First-principles data

[GW (G₀W₀@LDA)] CuScS2 (P3m1), uniaxial strain ε = -1.6% along [0001]: calculated minimum direct band gap = 2.625 eV; vs expt.: unstrained CuScS2 (P3m1): smallest direct gap 2.3 eV (optical absorption)